AuCoIn (P6$_3$/mmc)
functional: SevenNet-l3i5 (machine-learned potential)
remark: without LO-TO splitting
highest Γ-point phonon frequency: 192 cm-1

CaAlGe (P$\bar{6}$m2)
functional: MACE-MPA-0 (machine-learned potential)
remark: without LO-TO splitting
highest Γ-point phonon frequency: 344 cm-1

silicon carbide (SiC) (P6$_3$/mmc), at 4 GPa
functional: GFN1-xTB (tight binding)
remark: without LO-TO splitting
highest Γ-point phonon frequency: 916 cm-1
observed: SiC (3-layer polytype, F-43m) at ambient pressure: highest zone-centre phonon 795 cm⁻¹ (Raman)

α-zirconium (P6$_3$/mmc)
functional: EAM (force field)
remark: without LO-TO splitting
highest Γ-point phonon frequency: 200 cm-1

magnesium metasilicate (MgSiO$_3$) (C2/m), +1.5% biaxial strain parallel to (100)
functional: MACE-MPA-0 (machine-learned potential)
remark: without LO-TO splitting
highest Γ-point phonon frequency: 981 cm-1
observed: unstrained MgSiO3 (R-3): highest zone-centre phonon 802 cm⁻¹ (powder, 293 K, Raman spectroscopy)

zinc-blende GaAs (F-43m)
functional: PBE
remark: without LO-TO splitting
highest Γ-point phonon frequency: 257 cm-1
observed: highest zone-centre phonon 269 cm⁻¹ (far-infrared ellipsometry)

YScN2 (I41/amd)
functional: PET-OMat-S+D3(BJ) (machine-learned potential)
remark: without LO-TO splitting
highest Γ-point phonon frequency: 487 cm-1

ordered Ge$_{0.125}$Si$_{0.875}$ (P$\bar{4}$m2), -1% biaxial strain parallel to (001)
functional: Tersoff (force field)
remark: without LO-TO splitting
highest Γ-point phonon frequency: 537 cm-1

ordered Sn$_{0.5}$Ge$_{0.5}$Se$_{0.5}$Te$_{0.5}$ (Pmm2), ε$_{biax}$ = +1.5% in the (001) plane, all other strains zero
functional: PET-MAD-S 1.6 (machine-learned potential)
remark: without LO-TO splitting
highest Γ-point phonon frequency: 168 cm-1

Rh$_3$Si$_2$ (P$\bar{3}$m1), -1% biaxial strain parallel to (0001)
functional: r2SCAN
remark: without LO-TO splitting
highest Γ-point phonon frequency: 380 cm-1

Y3CdAlS7 (P63)
functional: PET-MAD-S 1.6 (machine-learned potential)
remark: without LO-TO splitting
highest Γ-point phonon frequency: 466 cm-1

2H-tungsten diselenide, +1% biaxial strain parallel to (0001)
functional: PBE+D3(BJ)
remark: without LO-TO splitting
highest Γ-point phonon frequency: 303 cm-1
observed: unstrained WSe2 (P63/mmc): highest zone-centre phonon 310 cm⁻¹ (resonant Raman scattering)

WGeSi (I4mm), at 6 GPa
functional: PET-OMat-S (machine-learned potential)
remark: without LO-TO splitting
highest Γ-point phonon frequency: 365 cm-1

HfSiN2O (Cc)
functional: LDA
remark: without LO-TO splitting
highest Γ-point phonon frequency: 1017 cm-1

ordered PbTe$_{0.5}$S$_{0.5}$ (R$\bar{3}$m)
functional: PET-OMat-S (machine-learned potential)
remark: without LO-TO splitting
highest Γ-point phonon frequency: 153 cm-1

AuCu$_2$Pt (F$\bar{4}$3m)
functional: EAM (force field)
remark: without LO-TO splitting
highest Γ-point phonon frequency: 195 cm-1